| crystal | space group | system | experimental value | functional | result |
|---|---|---|---|---|---|
| ZrSn2S4Se2 | Cm, No. 8 | - | - | r2SCAN+D3(BJ) | shortest distance from Se to its first shell of neighbours 2.650 Å; longest distance from Se to its first shell of neighbours 2.805 Å |
| ordered Ge0.125Si0.875 | P-4m2, No. 115 | -4.5% [001] uniaxial strain, lateral dimensions fixed | - | r2SCAN | calculated band gap 0.2 eV |
| AgBSe2 | Cc, No. 9 | under 2 GPa pressure | - | PBEsol | volume 20 Å³ per atom |
| LuPO4 | P4/nbm | - | LuPO4 (I41/amd): formation enthalpy = -1956 kJ/mol (powder, 298.15 K, oxide-melt solution calorimetry) | HSE06 | formation energy -3.0 eV per atom |